GW (G₀W₀@LDA) predicts that HfSSe in P3m1 (+4.5% shear strain between [0001] and [1-100]) has a calculated energy gap of 1.05 eV. PBEsol predicts that ordered Zr0.25Hf0.75N in R-3m has a calculated energy gap of 0.00 eV. In experiments on Li3Sb (hexagonal, P63/mmc), the band gap is 1.0 eV (n-type). HSE06@PBE gives α-Li3Sb (at p = 1.5 GPa) a calculated energy gap of 0.86 eV. As measured, SrZnO2 (Pnma) has a band gap of 3.95 eV (nanostructure, optical absorption edge). HSE06@PBE predicts that SrZnO2 (strontium zinc oxide) in P3m1 (at p = 0.5 GPa) has a calculated energy gap of 2.71 eV.